Calculated properties

chalcopyrite ZnSnP2 (I-42d), S substituting for P, 1 in 16
functional: N12
remark: doubtful: it includes the strain energy of another functional's geometry
substitution energy: 0.37 eV

AlRh₃ (I4/mmm, tetragonal)
functional: DFT (PBEsol)
density of states within about 0.2 eV of the Fermi level: 0.846 states/eV per atom
mean Fermi velocity: 2.217 10⁵ m/s

(010) Mo₄NbTi surface (Cmmm, orthorhombic), 14.3 Å thin film
functional: HSE06 hybrid DFT
work function: 3.90 eV

Sc4AgCu2Ga (R-3m)
functional: PET-MAD-S 1.6 (machine-learned potential)
remark: without LO-TO splitting
highest zone-center phonon: 226 cm-1

(001) ullmannite-type BiIrTe surface, 13.0 Å thin film
functional: HSE12
electron affinity: 4.24 eV

Zr₂N (I4₁/amd, tetragonal)
functional: WC
density of states within about 0.2 eV of the Fermi level: 0.417 states/eV per atom

(110) PdPt₈ surface (I4/mmm, tetragonal), 5.9 Å thin film
functional: r2SCAN meta-GGA
work function: 5.70 eV

(112̄0) NiRuSrO₆ surface (P312, trigonal), 10.0 Å thin film
functional: r2SCAN meta-GGA
magnetic moment: 0.22 μB/atom

Zn₅AgSc₄ (P4/mmm, tetragonal)
functional: vdW-DF3-opt2
density of states within about 0.4 eV of the Fermi level: 0.699 states/eV per atom

FrRb4H5 (Immm)
functional: r2SCAN meta-GGA
volume: 28.6 Å³/atom

Ga3Al2N2P3 (I-4m2)
functional: HSE12s
computed band gap: 0.80 eV

CsCl-type AlNi, tantalum substitutional on nickel (TaNi), 1 in every 16 substituted
functional: MS-PBEl
density of states within about 0.4 eV of the Fermi level: 0.518 states/eV per atom

Co₄RuFeSc₂C₂ (I4/mmm, tetragonal)
functional: WC
density of states within about 0.4 eV of the Fermi level: 0.657 states/eV per atom
spin polarisation near the Fermi level: -22.66 %
largest spin moment on one atom: 0.644 μB

Bi₂Se₃O₁₀ (C2/c, monoclinic), indium substitutional on selenium (InSe) (4-fold site), 1 in every 6 substituted
functional: MACE-MPA-0+D3(BJ) (machine-learned potential)
substitution energy: 0.21 eV

scheelite-type CaMoO4 (I41/a), S substituting for O, 1 in 16
functional: GW (G0W0@r2SCAN)
computed widest gap near the Fermi level: 4.464 eV
computed gap between filled and empty levels: 4.464 eV
expt.: undoped CaMoO4 (I41/a): band gap = 3.87 eV (powder, optical band gap)

TiNb2Cu (P4mm), (110) surface, 6.9 Å film
functional: r2SCAN meta-GGA
work function: 4.37 eV